Simulation summary

formula & symmetry & system & functional & remark & result & experiment \\
\hline
La3FeSn & No. 99 & - & DFT-r2SCAN & doubtful & average nearest-neighbor distance 2.700 Å & - \\
NbInPb & No. 63 & - & DFT-HSE06 & - & mean density of states in a window of roughly ±0.2 eV centred on EF 0.237 states/eV per atom & - \\
MgZn2WO6 & R3 & - & DFT-r2SCAN & - & min. optical phonon freq. at Γ (imag. as negative) 65.76 cm^-1 & - \\
BeZnTe2 & No. 115 & [110] axis strained uniaxially by -1.6% & PET-OMat-S (machine-learned potential) & - & E_strain 1.019 meV per atom; uniaxial stress σ (positive in tension) -0.796 GPa & - \\
Ac4Se3STe2 & No. 8 & - & TASK & - & calculated band gap 3.36 eV & - \\
ordered Si0.875Sn0.125 & No. 121 & - & PET-OMAD-S (machine-learned potential) & - & K0 79 GPa & - \\
In3AlAs4 & R3m & +2.4% uniaxial strain along [11-20] & PET-OMat-S+D3(BJ) (machine-learned potential) & - & E_strain 3.378 meV per atom; uniaxial stress σ (positive in tension) 1.686 GPa & - \\
ordered Pt2Si0.5Ge0.5 & No. 74 & - & WC & - & mean density of states in a window of roughly ±0.4 eV centred on EF 0.246 states/eV per atom & - \\
ordered CdS0.75Se0.25 & No. 25 & - & DFT-PBEsol & without LO-TO splitting & top zone-centre optical mode 287 cm^-1 & - \\
ZrTe2S & No. 11 & - & r2SCAN+D3(BJ) & - & ΔHf -1.03 eV/atom & - \\
hafnon (hafnium orthosilicate) & - & ε_biax = -1% in the (110) plane & DFT-HSE06 & - & cell length a 6.597 Å; lattice parameter c 5.900 Å; calculated density 7.000 g/cc; average nearest-neighbor distance 1.701 Å; minimum distance from O to its nearest neighbors 1.617 Å; first-shell O bond distance (max.) 1.617 Å & unstrained HfSiO4 (hafnon, I41/amd): a = 6.57, c = 5.96 Å, density = 6.97 g/cm³ (calculated from X-ray cell, synthetic) \\
Si2Te & No. 63 & P = 2 GPa & rVV10 & - & mean density of states in a window of roughly ±0.2 eV centred on EF 0.208 states/eV per atom & - \\
zinc telluride & No. 181 & - & bond-order (force field) & doubtful: it relaxed to a cell whose proportions differ from the given one's by over 8% & V/N 24.6 Å³ per atom & ZnTe (F-43m): volume = 28.08 Å³/atom (diffraction) \\
bismuth sulfide bromide & No. 11 & ε_biax = -0.8% in the (100) plane & r2SCAN+D3(BJ) & - & E_strain 0.443 meV per atom; average in-plane stress (tensile positive) -0.293 GPa & - \\
InB3AsBi3 & Amm2 & - & DFT-PBEsol & - & ΔHf 0.62 eV/atom & - \\
ScSb2Se3SBr & No. 8 & - & DFT-r2SCAN & - & ΔHf -0.93 eV/atom & - \\
ordered Mg0.25Zn0.75Cl2 & No. 5 & - & DFT-r2SCAN & - & calculated band gap 4.99 eV & - \\
VFeSb & No. 194 & - & DFT (LDA) & doubtful & magnetic moment per atom 0.00 Bohr magnetons per atom & - \\
MgAuZn2Se4 & I-42m & - & DFT-r2SCAN & - & calculated density 5.720 g/cc; average nearest-neighbor distance 2.479 Å; cell length a 5.630 Å; lattice parameter c 12.23 Å; mean Au-site bond distance (CN = 4) 2.581 Å & - \\
KGaTe2 & No. 140 & - & DFT-HSE06 & - & calculated density 4.597 g/cc; average nearest-neighbor distance 2.867 Å; cell length a 8.661 Å; lattice parameter c 7.012 Å; mean K-site bond distance (CN = 10) 3.650 Å & - \\
ScHfTaO6 & No. 102 & [100] axis strained uniaxially by +3% & DFT-r2SCAN & without LO-TO splitting & top zone-centre optical mode 825 cm^-1 & - \\
MgHfZn2 & No. 225 & at the lattice parameters of MgTiZn2 & DFT-PBEsol & - & resistivity ρ at 300 K 10.1 μΩ·cm & - \\
Ga2Al2N3P & No. 156 & (0001) in-plane biaxial strain of +1.6%, no out-of-plane cell relaxation & DFT-r2SCAN & without LO-TO splitting & top zone-centre optical mode 730 cm^-1 & - \\
Cu2Bi2O2SSe & No. 99 & - & rVV10 & doubtful & directional harmonic mean hole mass ⟨1/mh*⟩⁻¹ 0.678 m₀ & - \\
half-Heusler ZrNiGe & - & ε_biax = -1.5% in the (001) plane & DD-RSH-CAM & - & calculated band gap 0.48 eV & - \\
BSH & No. 11 & - & rVV10 & - & V/N 13.1 Å³ per atom & - \\
WOF3 & No. 63 & ε_biax = +0.8% in the (100) plane & HISS+SOC & - & calculated band gap 0.00 eV & - \\
Ag2CdSnSTe3 & No. 8 & -3% [010] uniaxial strain, lateral dimensions fixed & DFT-r2SCAN & - & average nearest-neighbor distance 2.596 Å; minimum distance from S to its nearest neighbors 2.454 Å; first-shell S bond distance (max.) 2.583 Å & - \\
Sr2MgCu & No. 99 & at the lattice parameters of Sr2MgAg & r2SCAN+SOC & - & mean density of states in a window of roughly ±0.2 eV centred on EF 0.572 states/eV per atom & - \\
Mg4S5O3 & No. 146 & - & DFT-PBEsol & - & one-third of the trace of the high-frequency dielectric tensor 5.825; isotropically averaged refractive index n(λ → ∞) 2.413; birefringence (ne − no) 0.183 & - \\
HgMg3S2Te2 & No. 156 & - & r2SCAN+SOC & - & ΔHf -1.04 eV/atom & - \\
SrIn2SnO6 & No. 146 & - & v2-sregTM & doubtful & directional harmonic mean hole mass ⟨1/mh*⟩⁻¹ 3.580 m₀ & - \\